ZrGe2N4 (space group R3m), Sn atom occupying a Ge lattice site (3-fold site), 1 in 8 by OFR2 => calculated widest DOS gap near the Fermi level EF 0.912 eV, calculated ε(lowest unoccupied) − ε(highest occupied) 0.912 eV
GaS (space group Pnnm), Se atom occupying a S lattice site, 1 in 16 by RS-DDH => calculated widest DOS gap near the Fermi level EF 2.801 eV, calculated ε(lowest unoccupied) − ε(highest occupied) 2.801 eV; vs experiment: undoped GaS (P63/mmc): band gap 2.4 eV (approximate)
KCaAs (space group P4/nmm), neutral K monovacancy, 24-atom cell by DFT (PBEsol) => calculated widest DOS gap near the Fermi level EF 1.420 eV, calculated ε(lowest unoccupied) − ε(highest occupied) 0.000 eV
Na3InCl6 (space group R3), Pb substituting for Na (site 3 of 3), 1 in 9 by HSE06 hybrid DFT => calculated widest DOS gap near the Fermi level EF 2.473 eV, calculated ε(lowest unoccupied) − ε(highest occupied) 1.227 eV, total spin moment per cell 1 μB, maximum site-projected spin moment 0.452 μB
Y2Sc3InN6 (space group C2) by DSH => calculated widest DOS gap near the Fermi level EF 2.020 eV, calculated ε(lowest unoccupied) − ε(highest occupied) 2.020 eV
TlBr (space group P63/mmc) by TPSSh => calculated widest DOS gap near the Fermi level EF 2.732 eV, calculated ε(lowest unoccupied) − ε(highest occupied) 2.732 eV; vs experiment: TlBr (Pm-3m): band gap 2.68 eV
MgAg2GeS4 (space group Pmn21) by HSE06 hybrid DFT => calculated widest DOS gap near the Fermi level EF 2.210 eV, calculated ε(lowest unoccupied) − ε(highest occupied) 2.210 eV
CdHgZn2Se4 (space group Pmm2), neutral Zn monovacancy, 32-atom cell by DFT-LDA => calculated widest DOS gap near the Fermi level EF 0.340 eV, calculated ε(lowest unoccupied) − ε(highest occupied) 0.000 eV
pseudobrookite-type FeTi2O5, P atom occupying an O lattice site (next to 1 Fe and 3 Ti), 1 in 30 by r2SCAN meta-GGA => calculated widest DOS gap near the Fermi level EF 0.605 eV, calculated ε(lowest unoccupied) − ε(highest occupied) 0.000 eV
LiCu3TiTe4 (space group P-43m), neutral Te monovacancy, 36-atom cell by r²SCAN+SOC => calculated widest DOS gap near the Fermi level EF 0.854 eV, calculated ε(lowest unoccupied) − ε(highest occupied) 0.854 eV; vs experiment: undoped LiCu3TiTe4 (P-43m): band gap 1.34 eV (powder, diffuse reflectance)
CdGe2O5 (space group P-1), Bi atom occupying a Cd lattice site, 1 in 4 by DFT-LDA => calculated widest DOS gap near the Fermi level EF 2.102 eV, calculated ε(lowest unoccupied) − ε(highest occupied) 0.000 eV
CoB2SnO6 (space group R-3), F atom occupying an O lattice site, 1 in 18 by DFT-LDA (remark: doubtful) => calculated widest DOS gap near the Fermi level EF 0.726 eV